Calculated properties

t-Te
functional: GGA-PBEsol
volume: 32.0 Å³ per atom
lab value: volume = 33.94 Å³/atom (diffraction)

NaBO2 (R-3c)
functional: PET-OMATPES (a learned potential that was trained on r²SCAN), at its own relaxed structure and not DFT's
volume: 10.7 Å³ per atom
lab value: volume = 11.08 Å³/atom (diffraction)

hcp Er
functional: r²SCAN0
volume: 31.7 Å³ per atom
lab value: volume = 30.50 Å³/atom (43 K, diffraction)

tetragonal MoBaO4
functional: GGA-PBEsol
volume: 16.4 Å³ per atom
lab value: volume = 16.67 Å³/atom (298 K, diffraction)

Pt3Ta (No. 11)
functional: PET-OMat (a learned potential that was trained on PBE), at its own relaxed structure and not DFT's
volume: 15.9 Å³ per atom
lab value: volume = 15.35 Å³/atom (diffraction)

AlTiNi2 (No. 225)
functional: r²SCAN
volume: 12.5 Å³ per atom

Ni3B2O6 (No. 58)
functional: RPBE
volume: 9.6 Å³ per atom
lab value: volume = 9.07 Å³/atom (diffraction)

Al14Ca12O33 (No. 82)
functional: r²SCAN+D3
volume: 14.4 Å³ per atom